DFT results

LDA predicts that Cs₂ScI₅ (P4/mmm, No. 123) (under uniaxial strain of +1.5% in the [001] direction) has a calculated band gap of 1.8 eV. r²SCAN predicts that BaPbCl4 (P4/mmm) has an elastic constant C13 of 23.47 GPa, an elastic constant C33 of 65.84 GPa, an elastic constant C44 of 7.73 GPa, a Poisson's ratio (Hill average) of 0.352, a longitudinal speed of sound in a polycrystal of 3.491 km/s and a transverse speed of sound in a polycrystal of 1.668 km/s. r²SCAN+D3(BJ) gives C4H3Cl2NS (P21/c) a hole mass (harmonic mean over directions) of 2.753 m_e. GGA-PBEsol predicts that YRhH₆ (R3̄m, No. 166) has an elastic Debye temperature of 519.0 K. PET-MAD-S 1.6 (machine-learned potential) gives PtCu3 (Pm-3m) (-1% biaxial strain in the (110) plane) a volume of 12 Å³/atom. rev-vdW-DF2 predicts that Zr₃SSe₃Te₂ (P3m1, No. 156) has a density of states within about 0.2 eV of the Fermi level of 0.252 states/eV per atom. r²SCAN gives MoMnCl5 (C2/c) a volume of 27 Å³/atom. GGA-PBEsol gives IrO2 (P42/mnm) a formation energy of -0.9 eV/atom. Measurements on IrO2 (P42/mnm) find a formation enthalpy of -240.2 kJ/mol, or -0.8298 eV/atom. r²SCAN predicts that BaSrRhPb (R3m, No. 160) has a density of 5.427 g/cm³, a mean distance to the nearest neighbour of 3.059 Å, a lattice constant a of 4.716 Å, a lattice constant c of 25.50 Å and a mean distance from the Pb site to its 3 nearest neighbours of 2.725 Å. GW (G0W0@PBEsol) predicts that xenon (Xe) (Fmmm, No. 69) has a calculated band gap of 9.5 eV. In experiments on Xe (Fm-3m), the band gap is 9.3 eV (6 K, Wannier fit to the exciton series in reflectivity). r²SCAN gives Au₂Ni₂TeO₆ (C2/m, No. 12) (remark: not the ground state) a magnetic moment of 0.4 μB/atom. SevenNet-0 (machine-learned potential) gives Cu₃InSn₃Bi (Pmm2, No. 25) (at 1.5 gigapascals) a volume of 23 Å³/atom. HSE06+D3 predicts that Kr (Im-3m) has a density of 2.472 g/cm³, a mean distance to the nearest neighbour of 4.182 Å, a lattice constant a of 4.829 Å and a mean distance from the Kr site to its 8 nearest neighbours of 4.182 Å. Experimentally, Kr (solid, Fm-3m) has a density of 2823 kg/m³ (solid at the melting point). HSE predicts that Al8N4AsP3 (Cm) has a volume of 15 Å³/atom. GGA-PBEsol predicts that zinc-blende BeS (F-43m) has a calculated smallest direct gap of 5.538 eV. PBEsol+DMFT gives Pb₂TiRuO₆ (P4/mmm, No. 123) a largest lasting moment of a d shell in the paramagnet of 0.848 μB, a largest instantaneous moment of a d shell of 1.712 μB and a mass enhancement of the quasiparticles of 1.900.